Calculated properties

cubic Co-Fe-Ga compound Co2FeGa [Fm-3m]; r2SCANh; unit cell dimension a 5.677 Å [measured: a = 5.737 Å (298 K)]
α-PbAlO(BO3); RPBE; unit cell dimension a 7.375 Å; b-axis lattice constant 5.883 Å; c lattice constant 8.150 Å [measured: a = 6.921, b = 5.713, c = 8.021 Å (295 K, powder neutron diffraction, on the paper's own axes)]
hexagonal Lu5Ge3 (lutetium germanide) [P6_3/mcm]; rVV10; unit cell dimension a 8.320 Å; c lattice constant 6.222 Å [measured: a = 8.24, c = 6.17 Å (hexagonal)]
orthorhombic iridium diselenide (IrSe2) [Pnma]; LAK; unit cell dimension a 21.389 Å; b-axis lattice constant 3.807 Å; c lattice constant 6.059 Å [measured: a = 20.94, b = 3.74, c = 5.93 Å (diffraction, on the paper's own axes)]
NaCl-type lanthanum phosphide; r2SCAN+D3; unit cell dimension a 6.042 Å [measured: a = 6.025 Å (X-ray diffraction)]
tetragonal Ti-Ag compound Ti2Ag [I4/mmm]; OFR2; unit cell dimension a 2.921 Å; c lattice constant 11.776 Å [measured: a = 2.96, c = 11.85 Å (MoSi2 type (C11b), converted to the accepted unit cell)]
tetragonal Ta5Ge3 (tantalum germanide) [I4/mcm]; GGA-PBE; unit cell dimension a 6.665 Å; c lattice constant 12.102 Å [measured: a = 6.599, c = 12.01 Å (α)]
cubic Cd4As2Br3 [Pa-3]; r2SCAN+D3; unit cell dimension a 12.634 Å [measured: a = 12.625 Å (150 K, diffraction)]
rock-salt CaS [Fm-3m]; vdW-DF3-opt2; unit cell dimension a 5.645 Å [measured: a = 5.689 Å (rock salt, 298 K, X-ray diffraction)]
corundum-type Mg4Ta2O9 [P-3c1]; B3LYP; unit cell dimension a 5.184 Å; c lattice constant 14.155 Å [measured: a = 5.161, c = 14.043 Å]
huntite-type yttrium aluminum borate; revPBE; unit cell dimension a 9.404 Å; c lattice constant 7.383 Å [measured: a = 9.295, c = 7.243 Å (huntite type, single crystal, X-ray diffraction)]
gallium(III) nitride (GaN); MS2; unit cell dimension a 3.191 Å; c lattice constant 5.195 Å [measured: a = 3.189, c = 5.182 Å (hexagonal, 300 K)]